Calculated properties

Experimentally, undoped CuAlCl4 (P-42c) has an optical gap of 4.3 eV (powder, diffuse reflectance edge). At the r2SCAN level, Hg substituting for Al in CuAlCl4 [P-42c] (1 in 4) shows a calculated widest gap near the Fermi level of 2.283 eV and a calculated gap between filled and empty levels of 0.000 eV.

At the PET-OMat-S (machine-learned potential) level, Pt2GeSi [Pmc21] (remark: without LO-TO splitting) shows a highest zone-center phonon of 370 cm-1.

According to r2SCAN, the (0001) facet of CaMg2Sb2 [P-3m1] (film thickness 14.9 Å) has a calculated band gap of 1.53 eV.

At the LDA level, an As substitutional on Se in Hf5S8Se2 [P-3m1] (1 in every 6 substituted) shows a calculated gap between filled and empty levels of 0.000 eV.

At the PBEsol level, Si2Ge3C7 [Cm] (remark: doubtful: the cell and its end members may not have kept one structure) shows an energy of mixing from Si5C7 and Ge5C7 in the Cm structure of 27.07 meV/atom.

At the TPSS level, Sn3SiGe5C9 [P31m] (remark: doubtful: it includes the strain energy of another functional's geometry) shows a formation energy of 0.44 eV/atom.

According to PBE+D3(BJ), a freestanding sheet of Al2TeSe [R3m] (N = 3 layers) has a cleavage energy of 0.30 J/m2.

At the AM05 level, a N substitutional on C (site 5 of 5) in MoSi4C5 [P3m1] (dopant: N, 5%) shows a density of states within about 0.4 eV of the Fermi level of 0.254 states/eV per atom.

At the MACE-MPA-0+D3(BJ) (machine-learned potential) level, neutral antisite Ge on the Si sublattice (site 2 of 2) in GeSi3O8 [Immm] (48-atom supercell, referenced to the pure elements) shows a formation energy of 3.18 eV.

At the PBEsol level, the (10-10) facet of HgZnSe2 [P63mc] (film thickness 3.6 Å) shows an ionization potential of 5.40 eV.

According to PBE, the (11-20) facet of NbGeCSi [P3m1] (film thickness 3.7 Å) has a work function of 3.37 eV.

Experiment gives bulk CrSiTe3 (layered rhombohedral R-3) a band gap of 0.4 eV (single crystal, 300 K, UV-visible absorption). At the HSE06 level, a sheet of CrSiTe3 [R-3] (1 layer) (remark: doubtful: the step to a band edge, which was taken from another method's bands, may not hold here) shows a calculated band gap of 1.09 eV.

According to r2SCAN+D3(BJ)-ATM, the (1 1 0) facet of diamond (C) (H-terminated 8.8 Å slab) has an ionization potential of 3.12 eV.

According to PBE+D3(BJ), O substituting for N (next to 3 Si) in Ge3Si3N8 [P-6] (1 in 16) (remark: doubtful) has a net spin moment of the cell of 0.256 μB and a largest spin moment on one atom of 0.013 μB.

According to PBEsol, Al3InGa4Sb8 [P1] has a formation energy of -0.09 eV/atom.

According to LDA, the (1 0 0) facet of PtNiSi2 [Pmn21] (film thickness 3.5 Å) has a work function of 5.07 eV.

According to PBE0@PBE, a freestanding sheet of BiSbS3 [R3m] (N = 2 layers) has a calculated smallest direct gap of 1.624 eV.

At the rSCAN level, the (11-20) facet of CuPt-ordered In2PAs (film thickness 4.2 Å) shows an ionization potential of 5.52 eV.

At the r2SCAN level, the (0 1 0) facet of HfCoNiSi2 [C2/m] (film thickness 3.7 Å) shows a mean distance to the nearest neighbour of 2.278 Å, a distance between the film's outermost nuclei of 2.507 Å and a shortest distance between two atoms of 2.173 Å.

At the PBEsol level, a neutral Rb vacancy in RbCu4S3 [P4/mmm] (calculated in a cell of 32 atoms) (remark: doubtful) shows a density of states within about 0.4 eV of the Fermi level of 0.490 states/eV per atom.

According to PET-OMat-S (machine-learned potential), a neutral Ti vacancy in TiC [P63/mmc] (32-atom host supercell, C-rich regime) has a formation energy of 7.12 eV.

According to PBEsol, the (11-20) surface of NiCu [P-6m2] (6.2 Å film) has a density of states within about 0.2 eV of the Fermi level of 1.170 states/eV per atom, a spin polarisation near the Fermi level of -57.72 % and a largest spin moment on one atom of 0.543 μB.

Measurements on SrAl4 (body-centred tetragonal, I4/mmm) find a work function of 3.05 eV (film, (001) face, UPS secondary electron cutoff). At the PBE level, the (1 0 0) facet of SrAl4 [I4/mmm] (film thickness 6.7 Å) shows a work function of 3.88 eV.

According to r2SCAN, the (1 1 0) facet of Ti2ZrCN2 [I4mm] (film thickness 6.5 Å) has a work function of 2.87 eV.